Simulation summary

Crystal & Space group & Theory & Result & measured \\
\hline
B1 NaI & - & vdW-DF3-opt2 & cell length a 6.411 Å & a = 6.46 Å (300 K) \\
Zr$_5$Ge$_3$ & P6$_3$/mcm & LAK & cell length a 8.168 Å; unit-cell parameter c 5.694 Å & a = 8.049, c = 5.613 Å (hexagonal Mn5Si3-type, powder, XRD Rietveld refinement) \\
Na2ZnSn2S6 & Fdd2 & r2SCANh & cell length a 13.031 Å; lattice parameter b 23.697 Å; unit-cell parameter c 7.327 Å & a = 12.951, b = 23.58, c = 7.285 Å (293 K, diffraction, on the paper's own axes) \\
ZrSi$_2$ & Cmcm & rVV10 & cell length a 3.718 Å; lattice parameter b 14.964 Å; unit-cell parameter c 3.691 Å & a = 3.72, b = 14.76, c = 3.67 Å (diffraction, on the paper's own axes) \\
Ni3Sn-type Sc$_3$In & - & RPBE & cell length a 6.495 Å; unit-cell parameter c 5.282 Å & a = 6.421, c = 5.183 Å (D0_19) \\
PdTe$_2$ & P$\bar{3}$m1 & rVV10 & cell length a 4.142 Å; unit-cell parameter c 5.302 Å & a = 4.037, c = 5.126 Å (Cd(OH)2 type, 293 K, X-ray powder diffraction) \\
GdB$_6$ & Pm$\bar{3}$m & r2SCAN+rVV10 & cell length a 4.094 Å & a = 4.112 Å (CaB6 type) \\
CuSO$_4$·5H$_2$O & P$\bar{1}$ & PBE0 & cell length a 5.958 Å; lattice parameter b 6.053 Å; unit-cell parameter c 11.049 Å; α 77.72 deg; angle between the a and c axes 82.23 deg; interaxial angle gamma 73.15 deg & a = 5.968, b = 6.096, c = 10.637 Å (single crystal, 100 K, single-crystal X-ray diffraction, on the paper's own axes) \\
eulytite-type Bi$_4$Ge$_3$O$_{12}$ & - & HSEsol & cell length a 10.462 Å & a = 10.524 Å (eulytite, 293 K, neutron diffraction) \\
CsInTe$_2$ & C2/c & GGA-PBE & cell length a 12.699 Å; lattice parameter b 12.699 Å; unit-cell parameter c 18.455 Å; angle between the a and c axes 99.85 deg & - \\
orthorhombic KCN & Pmmn & LAK & cell length a 4.149 Å; lattice parameter b 5.990 Å; unit-cell parameter c 5.248 Å & a = 4.2 Å (neutron diffraction, on the paper's own axes) \\
rocksalt EuSe & - & revPBE & cell length a 6.186 Å & a = 6.19 Å \\
Ni$_2$VGa & Fm$\bar{3}$m & HSE06+D3 & cell length a 5.733 Å & a = 5.806 Å (diffraction) \\
Ta$_2$AlC MAX phase & - & revPBE & cell length a 3.103 Å; unit-cell parameter c 14.019 Å & a = 3.07, c = 13.8 Å (MAX phase) \\
AgAsSe$_2$ & R$\bar{3}$m & HSE06+D3 & cell length a 3.825 Å; unit-cell parameter c 19.255 Å & a = 3.915, c = 20.376 Å (diffraction) \\
alpha-BaZn$_2$As$_2$ & Pnma & vdW-DF3-opt2 & cell length a 9.967 Å; lattice parameter b 4.247 Å; unit-cell parameter c 10.875 Å & a = 10.01, b = 4.246, c = 10.91 Å (diffraction, on the paper's own axes) \\